At the BEEF-vdW level, Al1 Gd1 Pd1 Zn2 [Imm2, no. 44] shows a net magnetic moment of 1.42 μB/atom. According to rVV10+U, Cd2 Mg1 Te4 Zn1 [R3m, no. 160] has a calculated smallest direct gap of 0.801 eV. At the HSE06 hybrid DFT level, S1 Zn1 [P3m1, no. 156] (-1.5% biaxial strain in the (10-10) plane, other dimensions held) shows a lowest optical phonon at the zone centre (negative if imaginary) of 32.84 cm⁻¹. At the HSE06 hybrid DFT level, GdTaO4 [P2/c] shows a volume of 12.7 Å³/atom. Experiment gives GdTaO4 (P2/c) a volume of 12.61 Å³/atom (diffraction). According to HSE06 hybrid DFT, Sn3Ge2Si3 [Cm] (remark: doubtful) has a mean electron effective mass of 0.15 m_e. At the r²SCAN+rVV10 level, Cu3Au-type MnPt3 (-1.6% biaxial strain in the (110) plane) shows a density of states within about 0.2 eV of the Fermi level of 0.687 states/eV per atom, a mean Fermi velocity of 4.793 10⁵ m/s, a spin polarisation near the Fermi level of 21.26 % and a largest spin moment on one atom of 4.017 μB. Experiment gives unstrained MnPt3 (Cu3Au type, Pm-3m) an ordered moment of 3.6 μB (for Mn, 77 K, atomically ordered). According to r2SCAN meta-GGA, Ag3 Cu2 [Immm, no. 71] has a lowest optical phonon at the zone centre (negative if imaginary) of 68.35 cm⁻¹. According to LAK, Ru2PtNi [Cmmm] has a formation energy of 0.15 eV/atom.